ordered Sc0.5Al0.5N, (001)-oriented slab, approximately 8 Å thick, {100} in cubic notation, with indium replacing the outermost scandium by HSE -> theoretical VBM–CBM gap 1.59 eV
Ca2AlF8 (C2/m) by HISS -> theoretical VBM–CBM gap 0.00 eV
Sc5Sb4Se (Immm) by HSE -> theoretical VBM–CBM gap 0.00 eV
Ti2ZnSn (I4/mmm), (100) surface, film 6.0 angstroms in thickness by rev-vdW-DF2 -> theoretical VBM–CBM gap 0.00 eV
Cu5P2 (Ibam), (010) surface, film 11.1 angstroms in thickness by HSE -> theoretical VBM–CBM gap 0.00 eV
Fr2HgF2Cl2 (I4/mmm), (100) surface, 9.9 Å film by HISS -> theoretical VBM–CBM gap 4.67 eV
cubic CeO2 by LDA (VWN) -> theoretical VBM–CBM gap 1.92 eV [measured: band gap = 3.2 eV (fluorite, single crystal, UV-visible absorption)]
NbRuP (Pnma), (001) surface, 7.1 Å film by HSEsol -> theoretical VBM–CBM gap 0.00 eV
GeSe (R-3m), 2D sheet, 3L by HSE -> theoretical VBM–CBM gap 0.70 eV [measured: GeSe (Pnma): band gap = 1.26 eV (nanostructure, 4 layers, diffuse reflectance)]
HfCuGe2 (P4/nmm), (100) surface, film 5.6 angstroms in thickness by HISS+SOC -> theoretical VBM–CBM gap 0.00 eV [measured: bulk HfCuGe2 (P4/nmm): band gap = 0 eV (a metal, no gap)]
Au2Ag2Ga (C2/c) by HSEsol -> theoretical VBM–CBM gap 0.00 eV
MgB4 (Pnma), (001) surface, film 7.4 angstroms in thickness by HSE12s -> theoretical VBM–CBM gap 0.18 eV
Ti2MoC3 (Pnma), (001) surface, film 9.1 angstroms in thickness by HSE -> theoretical VBM–CBM gap 0.00 eV
ZrNiCuAl (F-43m), (110) surface, film 4.3 angstroms in thickness by HSE -> theoretical VBM–CBM gap 0.43 eV
Ca2SF2 (P-3m1) by HSE -> theoretical VBM–CBM gap 4.78 eV
Ba5Ag (P4/mmm), (110) surface, film 11.7 angstroms in thickness by HSE -> theoretical VBM–CBM gap 0.00 eV